According to GGA-PBEsol, a neutral gallium vacancy (next to 1 Ga, 2 Se and 1 Te) in a sheet of Ga6TeSe5 (36-atom cell) has a conduction band minimum below the vacuum level of 5.3 eV.
At the GGA-PBE level, gallium at the germanium position (site 2 of 6) in Ge3Si in Cm, #8 (1 in 24) shows a calculated HOMO-LUMO energy gap ΔEHL of 0.000 eV.
At the WC level, KLuS2 in R-3m shows a calculated width of the largest electronic gap close to EF of 2.245 eV and a calculated HOMO-LUMO energy gap ΔEHL of 2.245 eV. Experiment gives KLuS2 (R-3m) an optical gap of 4.03 eV (at room temperature, by photoluminescence excitation, on Eu-doped single-crystalline platelets).
At the r²SCAN+D4 level, 2H-ZnSe(11-20) surface (8.1 Å film) (remark: doubtful: it includes the strain energy of another functional's geometry) shows a surface energy per unit area of 0.5 J/m2. In the lab, ZnSe (F-43m) shows a surface energy of 0.6 J/m² ((110) face, fracture energy, fracture experiments).
At the PBE+D3(BJ) level, HfTiBrCl7 in P1 (remark: doubtful) shows a harmonic average of the effective mass of holes over crystal directions of 1.921 mₑ.
According to LDA, NiFeSi2 in Pmn2_1, #31 (remark: doubtful) has a DOS within ~0.2 eV of EF of 0.178 states/eV per atom.
According to GGA-PBEsol, ZrHf3S4Se4 in P3m1, #156 (remark: doubtful: it includes the strain energy of another functional's geometry) has a heat of formation of -1.5 eV per atom.
At the LDA level, the (100) surface of GaAlN2 in P-4m2 (4.7 Å film) shows a conduction band minimum below the vacuum level of 4.3 eV.
According to GGA-PBEsol, β-AuSe(010) surface (3.8 Å film) has a surface energy per unit area of 0.6 J/m2.
At the GGA-PBEsol level, tellurium at the arsenic position (next to 1 Al and 3 In) in Al2In3P3As2 in R3m, #160 (16.7% Te) shows a unit-cell parameter a of 4.115 Å, a c lattice constant of 50.58 Å, an average distance from the dopant site to its 4 nearest neighbors of 2.784 Å and a volume change per atom of 1.861 %.
According to LDA+SOC, a 2D sheet of 2H epsilon-GaSe (2 layers) has an E_vac − E_VBM of 5.6 eV. As measured, GaSe (P-6m2) has an ionisation energy of 5.4 eV (ultraviolet photoemission in ultrahigh vacuum).
According to r²SCAN, silicon at the arsenic position in AlIn2P2As in P3m1, #156 (1 in 4) has a substitution energy of 1.7 eV.
According to r²SCAN, B substituting for C in Hf2InC MAX phase in P63/mmc (25% B) has a unit-cell parameter a of 3.332 Å, a c lattice constant of 14.85 Å, an average distance from the dopant site to its 6 nearest neighbors of 2.310 Å and a volume change per atom of 1.783 %.
At the GGA-PBEsol level, corundum-type In2S3(0001) surface (8.8 Å film) shows an average nearest-neighbor distance ⟨dNN⟩ of 2.572 Å, a film thickness (nucleus to nucleus) of 6.019 Å and a shortest interatomic contact of 2.509 Å.
At the GGA-PBE level, a neutral carbon vacancy (site 2 of 2) in Nb4C3N in Fmm2, #42 (24-atom cell, from the pure elements) shows a ΔEf of 1.0 eV.
At the rev-vdW-DF2 level, a 2D sheet of MoSSe in Cm, #8 (2 layers) shows a CBM effective mass of 0.77 mₑ.
According to GGA-PBEsol, Nb2TiCN2(010) surface in Imm2, #44 (6.5 Å film) has a calculated band gap of 0.0 eV.
At the PBE+D4 level, a 2D sheet of ZnSiCS in R3m, #160 (3 layers) (remark: doubtful) shows an electron work function of 3.8 eV.
According to PBE+rVV10L, In2YN3(010) surface in Immm, #71 (4.8 Å film) (remark: doubtful: it includes the strain energy of another functional's geometry) has a surface energy per unit area of 0.9 J/m2.
At the GGA-PBE level, vanadium at the titanium position in TiSrO3 in Cm, #8 (under +0.75% of biaxial strain in the (11-20) plane, 25% V) (remark: doubtful) shows a maximum atom-resolved spin moment of 0.822 μ_B.
According to r²SCAN+D3(BJ), a 2D sheet of BiSbSeTe2 in R3m, #160 (1 layer) (remark: doubtful: it includes the strain energy of another functional's geometry) has a heat of formation of -0.2 eV per atom.
At the bond-order (force field) level, wurtzite GaAs(10-10) surface in P6_3mc, #186 (10.6 Å film) shows a surface energy per unit area of 0.9 J/m2. When GaAs (F-43m) is measured, the surface energy is 0.76 J/m² ((110) face, fracture surface energy).
According to GGA-PBE, a neutral oxygen interstitial defect in TaC in I4/mmm, #139 (under -1.6% of biaxial strain in the (001) plane, 32-atom cell) has a maximum host-atom displacement of 0.343 Å.
According to bond-order (force field), Cd8TeSe7 in P3m1 has a G_Hill of 17.98 GPa, an E_VRH of 47.97 GPa, a highest zone-center phonon frequency of the computed cell of 226.1 1/cm, an excess enthalpy over a mechanical mixture of P63mc CdTe and P63mc CdSe of 2.830 meV per atom, a ν_VRH of 0.334 and a longitudinal wave speed cL in a polycrystal of 3.527 km/s.